1. BiLi<sub>3</sub>S<sub>4</sub> (I4/mmm): DFT (r2SCAN) computed band gap 0.00 eV
2. Mg3Y2LuN3O3 (C2/m), on the lattice of Mg3LuSc2N3O3: AM05 computed band gap 0.42 eV
3. Ti<sub>2</sub>HfN<sub>3</sub> (P2<sub>1</sub>/m): hybrid DFT (HSE06) computed band gap 0.00 eV
4. GeSn<sub>2</sub> (P-3m1): DFT (r2SCAN) computed band gap 0.00 eV
5. CdSr<sub>3</sub>O<sub>4</sub> (Pm-3m): evGW@r2SCAN computed band gap 2.21 eV
6. Rh3Pb2S2 (R-3m), -1.6% biaxial strain in the (0001) plane: TPSS computed band gap 0.00 eV
7. ordered CdSe<sub>0.75</sub>Te<sub>0.25</sub>, ultrathin sheet: hybrid DFT (HSE06) computed band gap 0.25 eV
8. GaV<sub>2</sub>C (R-3m): HSE12s computed band gap 0.00 eV
9. PtSn<sub>2</sub>S<sub>6</sub> (P-3m1): DD-RSH-CAM computed band gap 1.66 eV
10. NaTaF6 (Fm-3m), +3% biaxial strain in the (111) plane: DD-r2SCANH computed band gap 13.09 eV
11. CuCNS (P6<sub>3</sub>mc): hybrid DFT (HSE06) computed band gap 3.49 eV [experiment: band gap = 3.6 eV]
12. Y<sub>5</sub>Te<sub>7</sub> (C2/m): hybrid DFT (HSE06) computed band gap 0.00 eV
13. NaCl-type SnSb: hybrid DFT (HSE06) computed band gap 0.00 eV [experiment: SnSb (alloy, R-3m): band gap = 0 eV (metallic, no gap)]
14. Ba5In (P4/mmm), +2% uniaxial strain along [100], other dimensions held: DFT-PBEsol computed band gap 0.00 eV
15. ZnMn (P4/mmm): DFT (LDA) computed band gap 0.00 eV
16. Rb2CdSnTe4 (I-42m): DFT (LDA) computed band gap 0.61 eV